Computed values

compound	space group	system	experiment	theory	remark	result
Ir₂Pd₃	R-3m	(10-11) slab, slab thickness = 9.4 Å	-	HSE06	-	average DOS within approximately ±0.2 eV of the Fermi level 0.851 states/eV per atom
Ba₂Ir₂S₃O	Pm	-	-	LAK	doubtful: it includes the strain energy of another functional's geometry	E_mix (ref. BaIrO₂ and BaIrS₂, both Cmcm) 65.16 meV atom⁻¹
Sc₄PtAu₃	Pmmm	neutral missing Pt atom (v_Pt), 32-atom supercell, referenced to the pure elements	-	r2SCAN+D3(BJ)	-	E_f 2.8 eV
Ba2CoWO6	Fm-3m	-	saturation moment per atom 0.21 μB (in a saturating field, 1.6 K, pulsed-field magnetization)	r²SCAN	-	magnetic moment per atom 0.3 Bohr magnetons per atom
Sc4CS3	I4/mmm	-	-	HISS	-	average DOS within approximately ±0.2 eV of the Fermi level 0.293 states/eV per atom
Ca4SnP	P4/mmm	neutral Sn vacancy, 24-atom cell, from the pure elements	-	r²SCAN	-	E_f 3.6 eV
Ba3Cr2S6	R-3c	-	-	r²SCAN	not the ground state	maximum local spin moment 2.991 μB
Sc₂SnN	R-3m	(11-20) slab, slab thickness = 9.8 Å	-	TASK	-	calculated Eg 0.0 eV
Sc₃VRu₄	P4/mmm	Hf substituting for Sc (Hf_Sc) (14-fold site), 1 out of 12	-	PBEsol	-	average DOS within approximately ±0.4 eV of the Fermi level 0.593 states/eV per atom
Mn₂₂AuC₆	R3m	-	-	r²SCAN	doubtful	average DOS within approximately ±0.4 eV of the Fermi level 0.712 states/eV per atom; spin polarization near the Fermi level -6.93 %; maximum local spin moment 3.161 μB
VMo₃Ge₅Si₃	Pm	Sb substituting for Ge (Sb_Ge) (site 1 of 5), 1 out of 10	-	r²SCAN	-	average DOS within approximately ±0.4 eV of the Fermi level 0.199 states/eV per atom
Sb₁₂P₂Se₁₄Te₇	P1	closely spaced impurity pair	-	MACE-MPA-0 (machine-learned potential)	doubtful: it includes the strain energy of another functional's geometry	pair interaction energy E_int (negative values indicate attraction) 0.031 eV